First-principles data

| Formula | Symmetry | System | Functional | Remark | Result | observed |
|---|---|---|---|---|---|---|
| YScAlN3 | Amm2 | pressure: 4 GPa | MACE-MPA-0 (machine-learned potential) | - | volume 11.9 Å³/atom | - |
| TaNbO5 | Pmn21 | - | DFT-LDA | - | mean electron mass 0.52 m_e | - |
| Ta2O5 (tantalum pentoxide) | C2/m | initial structure: C2 | GGA-PBEsol | - | volume 17.9 Å³/atom | Ta2O5 (Pmmm): volume = 12.73 Å³/atom (diffraction) |
| SnCdSSe | R3m | - | MACE-MPA-0 (machine-learned potential) | without LO-TO splitting | top optical phonon 183 cm-1 | - |
| CV2 | P-3m1 | biaxially strained by +2.25% in the (0001) plane, cell otherwise fixed | GFN1-xTB (tight binding) | without LO-TO splitting | top optical phonon 384 cm-1 | - |
| Ga2AlAs2Sb | I-4m2 | (001) in-plane biaxial strain of +1% | PET-MAD-S 1.6 (machine-learned potential) | without LO-TO splitting | top optical phonon 355 cm-1 | - |
| HfSiO4 | Cmmm | -1.2% biaxial strain in the (001) plane | PET-MAD-S 1.6 (machine-learned potential) | without LO-TO splitting | top optical phonon 905 cm-1 | unstrained HfSiO4 (I41/amd): highest zone-centre phonon = 1022 cm⁻¹ (powder, Raman spectroscopy) |
| half-Heusler MgPtSb | F-43m | - | GGA-PBE | - | volume 21.3 Å³/atom | - |
| Nb2W3 | Fmmm | - | GGA-PBEsol | - | volume 16.3 Å³/atom | - |
| VMoTe2 | P-3m1 | in the VMoSe2 lattice | GGA-PBE | doubtful | mean distance to the nearest neighbour 2.532 Å; mean distance from the Te site to its 6 nearest neighbours 2.557 Å | - |
| TaVMoC3 | P3m1 | - | GGA-PBE | - | density of states within about 0.2 eV of the Fermi level 0.561 states/eV per atom | - |
| CdGa2Sb2 | Cmmm | in the CdGa2Bi2 lattice | r2SCAN+D3(BJ) | - | density of states within about 0.2 eV of the Fermi level 0.467 states/eV per atom | - |